First-principles data

Compound & Space group & Case & Theory & Result & observed \\
\hline
Li₂Mn₇Bi₈ & P3̄m1 & - & r²SCAN+rVV10 & volume 22.8 Å³/atom & - \\
Cs3V2Br9 & P63/mmc & double counting: following, kelvin: 600 & PBEsol+DMFT at 600 K, paramagnetic & gap of the paramagnet by DMFT 0.6 eV; paramagnet's largest lasting local moment along one axis by DMFT 2.1 μB & - \\
SrCuF4 & I4/mcm & - & r²SCAN+rVV10 & formation energy -3.08 eV/atom & - \\
KMn4AsSe3 & Cmcm & - & r²SCAN+rVV10 & formation energy -0.88 eV/atom & - \\
nickel monophosphide (NiP) & Pbca & - & DFT-PBE & volume 12.8 Å³/atom & volume = 12.72 Å³/atom (diffraction) \\
Cs2YbZnF6 & Fm-3m & - & DFT-HSE06 & theoretical least direct gap 2.20 eV & - \\
Li4ZnF6 & P-31m & - & DFT-r2SCAN & theoretical least direct gap 7.14 eV & - \\
Rb₂PtH₄ & P4₂/mnm & - & DFT-r2SCAN & density 4.24 g/cm³; energy above competing phases -39 meV/atom; cohesive energy 2.84 eV/atom & - \\
Ca₅Mg₁₂Al₁₂ & I4̄3m & - & DFT-r2SCAN & net magnetic moment 0.00 μB/atom & - \\
BeMoO4 & P6422 & - & DFT-r2SCAN & theoretical band gap 4.42 eV & - \\
FeSeO4 & Cmcm & - & r²SCAN+U & net magnetic moment 0.00 μB/atom & - \\
C6H16P2O4 & P-1 & - & r²SCAN+rVV10 & volume 8.6 Å³/atom & volume = 9.21 Å³/atom (294 K, diffraction) \\
barium tin tetrafluoride (BaSnF₄) & P4/nmm & - & r²SCAN+rVV10 & density 5.49 g/cm³; energy above competing phases -40 meV/atom; cohesive energy 4.93 eV/atom & density = 5.15 g/cm³ (tetragonal, X-ray density) \\
lithium gallium disulfide (LiGaS₂) & I4̄2d & - & DFT-HSE06 & theoretical least direct gap 4.22 eV & LiGaS2 (orthorhombic Pna21): band gap = 4.15 eV (single crystal, optical absorption) \\
Lu₂CuSe₃Cl & P3m1 & - & DD-r²SCANH with spin-orbit coupling & theoretical band gap 1.49 eV & - \\
Y2ZnSnBi & P63/mmc & - & DFT-r2SCAN & theoretical band gap 0.00 eV & - \\